First-principles data

As measured, ThO2 (Fm-3m) has an optical gap of 6.0 eV (approximate value).
Q: What does HSE06 give for ThO2 [Fm-3m, cubic]?
A: The calculated bandgap energy is 6.15 eV.

Task: estimate the r²SCAN+D3 result for Mo5Ge3 [P63/mcm, hexagonal].
Answer: enthalpy of formation -0.02 eV/atom

Experiment gives Ag2Te (P21/c) a = 8.162, b = 4.467, c = 8.973 Å (monoclinic beta phase, P21/c setting, on the paper's own axes).
Task: estimate the r²SCAN0 result for monoclinic Ag2Te.
Answer: lattice parameter a 8.048 Å, b 4.498 Å, cell parameter along the c axis 9.037 Å and lattice parameter β 121.74 deg

Experiment gives NdAlGe (I41md) a = 4.236, c = 14.657 Å (LaPtSi-type tetragonal, 300 K, powder XRD).
Q: What does PBE0 give for NdAlGe [I41md, tetragonal]?
A: The lattice parameter a is 4.253 Å and the cell parameter along the c axis is 14.641 Å.

Experimentally, ZrSiO4 (I41/amd) has a formation enthalpy of -2034.2 kJ/mol (zircon, 298 K).
Task: estimate the revPBE+D3 result for ZrSiO4 [I41/amd].
Answer: enthalpy of formation -3.09 eV/atom

As measured, K3SmAs2S8 (C2/c) has a band gap of 2.2 eV (UV/vis/NIR spectroscopy).
Task: estimate the PBE0 result for K3SmAs2S8 [C2/c, monoclinic] (remark: 4f levels left out).
Answer: calculated smallest direct band-gap energy E_g,dir 3.80 eV

Experiment gives Ag2In2GeSe6 (Cc) a band gap of 1.62 eV (100 K, optical absorption edge).
Task: estimate the G0W0@r²SCAN result for Ag2In2GeSe6 [Cc, monoclinic] (on the r2SCAN+rVV10 structure).
Answer: calculated bandgap energy 1.49 eV

As measured, KSb (P21/c) has a formation enthalpy of -83 kJ/mol (298 K, thermochemical tables).
Q: What does r²SCANh give for KSb [P21/c, monoclinic]?
A: The enthalpy of formation is -0.59 eV/atom.

Measurements on Sr(NO3)2 (Pa-3) find a formation enthalpy of -975.9 kJ/mol, or -1.124 eV/atom (298 K).
Task: estimate the r²SCAN0 result for Sr(NO3)2 [Pa-3, cubic].
Answer: enthalpy of formation -1.12 eV/atom

In experiments on TlBiS2 (R-3m), the band gap is 0.4 eV.
Q: What does r²SCAN+rVV10 give for TlBiS2 [R-3m, rhombohedral]?
A: The calculated bandgap energy is 0.60 eV.

Task: estimate the HSE06+D3 result for rock-salt YbSe.
Answer: stiffness matrix element C33 150 GPa, stiffness matrix element C44 29.4 GPa and stiffness matrix element C66 29.4 GPa

Q: What does r²SCAN+D3 give for LuCo3B2 [P6/mmm, hexagonal]?
A: The Co spin moment is 0.56 μ_B.

When YTiO3 (Pnma) is measured, the volume is 11.55 Å³/atom (293 K, diffraction).
Task: estimate the HSE06 result for perovskite YTiO3 [Pnma, orthorhombic].
Answer: mean atomic volume 11.5 Å³ per atom

Q: What does PBE+D3 give for K2Sn2S5 [C2/c, monoclinic]?
A: The lattice parameter a is 11.040 Å, the b is 7.710 Å, the cell parameter along the c axis is 11.598 Å and the lattice parameter β is 107.85 deg.

Q: What does HSE06 with spin-orbit coupling give for Zn2MoO4(SeO3) [P21] (on the r2SCAN structure)?
A: The calculated smallest direct band-gap energy E_g,dir is 5.30 eV.

In the lab, TiO2 (P42/mnm) shows a band gap of 3.0 eV (rutile).
Q: What does HSEsol give for rutile (TiO2)?
A: The calculated bandgap energy is 3.43 eV.